First-principles data

Cd3GaSb3 (space group Pnma); r²SCAN+rVV10; mean atomic volume 30 Å^3/atom
Sr2PCl (space group I41/amd); r2SCAN meta-GGA; mean atomic volume 30 Å^3/atom
eta-MgZn2 (space group P63/mmc); r2SCAN meta-GGA; mean atomic volume 16 Å^3/atom; vs lab value: volume 16.23 Å³/atom (diffraction)
K4Li2Sm3H10 (space group I4/mmm); DFT (PBE); mean atomic volume 20 Å^3/atom
TaNb4B5 (space group Cmcm); DFT (PBE); mean atomic volume 11 Å^3/atom
BaZnBr4 (space group P-421c); r2SCAN meta-GGA; mean atomic volume 34 Å^3/atom
CsRb3HgAs2 (space group P-3m1); r²SCAN+rVV10; mean atomic volume 43 Å^3/atom
dipotassium hexafluorostannate (space group Fm-3m); r2SCAN meta-GGA; mean atomic volume 17 Å^3/atom
CaMnF5 (space group C2/c); DFT (PBE); mean atomic volume 16 Å^3/atom; vs lab value: CaMnF5 (P2/c): volume 14.28 Å³/atom (293 K, diffraction)
K3VBr5 (space group P63/mcm); r²SCAN+U; mean atomic volume 30 Å^3/atom
Na4CrSeCl3 (space group P4/nmm); r2SCAN meta-GGA; mean atomic volume 22 Å^3/atom
TaPt2Zn (space group P4/mmm); r2SCAN meta-GGA; mean atomic volume 15 Å^3/atom